Simulation summary

Task: estimate the SevenNet-l3i5 (machine-learned potential) result for rhombohedral cesium germanium chloride (R3m) (biaxially strained by +0.75% in the (0001) plane).
Answer: average volume per atom 35 Å³/atom

Q: What does GGA-PBE give for rhombohedral Ge2Si3 (R3m) (biaxially strained by +1.2% in the (0001) plane)?
A: The average volume per atom is 22 Å³/atom.

Task: estimate the GGA-PBE result for BeZnSeTe (R3m).
Answer: average volume per atom 23 Å³/atom

Task: estimate the GGA-PBE result for orthorhombic Ti2NbCo2Al3 (Pmm2).
Answer: average volume per atom 15 Å³/atom

Q: What does DFT-LDA give for tetragonal LuSiGeNbO8 (I-4m2)?
A: The average volume per atom is 11 Å³/atom.

Q: What does PET-MAD-S 1.6 (machine-learned potential) give for Tl2Y2S3O (Pm) (-2% biaxial strain in the (001) plane)?
A: The average volume per atom is 24 Å³/atom.

Task: estimate the MACE-MPA-0 (machine-learned potential) result for TiTaO4 (I-4m2) (+1% uniaxial strain along [100]).
Answer: average volume per atom 13 Å³/atom

Task: estimate the GGA-PBEsol result for orthorhombic In3GaP3Bi (Pmm2).
Answer: average volume per atom 26 Å³/atom

Q: What does DFT-LDA give for monoclinic SnHfS2Te2 (Pm)?
A: The average volume per atom is 27 Å³/atom.

Q: What does rev-vdW-DF2 give for Au2AgInSn4 (P2/m)?
A: The average volume per atom is 26 Å³/atom.

Q: What does DFT-LDA give for rhombohedral GaAlAsSb (R3m)?
A: The average volume per atom is 25 Å³/atom.

In the lab, unstrained SnO2 (P42/mnm) shows a volume of 11.92 Å³/atom (diffraction).
Q: What does GGA-PBE give for rutile SnO2 (P42/mnm) (-1.5% uniaxial strain along [001])?
A: The average volume per atom is 13 Å³/atom.

Measurements on MgO (Fm-3m) find a volume of 9.44 Å³/atom (diffraction).
Q: What does PBE+U give for cubic magnesium oxide (Fm-3m)?
A: The average volume per atom is 10 Å³/atom.

Q: What does PET-MAD-S 1.6 (machine-learned potential) give for monoclinic Cd4S3Te (Cm)?
A: The average volume per atom is 28 Å³/atom.

Measurements on InN (P63mc) find a volume of 15.39 Å³/atom (diffraction).
Q: What does DFT-LDA give for wurtzite indium nitride?
A: The average volume per atom is 15 Å³/atom.

Q: What does vdW-DF-cx give for monoclinic WMoP2As2 (Cm) (uniaxially strained by +2% along [001])?
A: The average volume per atom is 16 Å³/atom.

Task: estimate the r²SCAN result for LaBiAl2O6 (P42/mcm) (-1% biaxial strain in the (001) plane).
Answer: average volume per atom 11 Å³/atom

As measured, Sn (I41/amd) has a volume of 27.06 Å³/atom (298 K, diffraction).
Task: estimate the r²SCAN result for simple cubic tin (initialized in Pm-3m symmetry).
Answer: average volume per atom 29 Å³/atom

In experiments on unstrained K3As (P63/mmc), the volume is 36.99 Å³/atom (diffraction).
Q: What does GGA-PBEsol give for K3As (Fm-3m) (+2% biaxial strain in the (110) plane)?
A: The average volume per atom is 33 Å³/atom.

Task: estimate the GGA-PBE result for orthorhombic Co2CS (Pmn21).
Answer: average volume per atom 11 Å³/atom

Measurements on Ta5Si3 (I4/mcm) find a volume of 15.76 Å³/atom (diffraction).
Task: estimate the PET-OMat-S (machine-learned potential) result for α-pentatantalum trisilicide.
Answer: average volume per atom 16 Å³/atom

In experiments on MgGeO3 (R-3), the volume is 9.67 Å³/atom (diffraction).
Q: What does PET-MAD-S 1.6+D3(BJ) (machine-learned potential) give for ilmenite-type magnesium metagermanate?
A: The average volume per atom is 10 Å³/atom.

Task: estimate the GGA-PBE result for orthorhombic CdCO (I212121) (biaxially strained by +3% in the (001) plane).
Answer: average volume per atom 18 Å³/atom

Task: estimate the GGA-PBE result for FeNi2 (Fmmm).
Answer: average volume per atom 11 Å³/atom